Computed values

At the DFT (PBEsol) level, Mn5O8 [#166] shows a mean density of states in a window of roughly ±0.4 eV centred on E_F of 0.437 states/eV per atom, a spin polarization near E_F of -54.04 % and a largest atomic spin magnetic moment of 3.439 μB. In experiments on Mn5O8 (C2/m), the ordered moment is 3.8 μB (for Mn, give or take 0.2, the largest of three sites, at 9 K, by neutron diffraction, on a powder).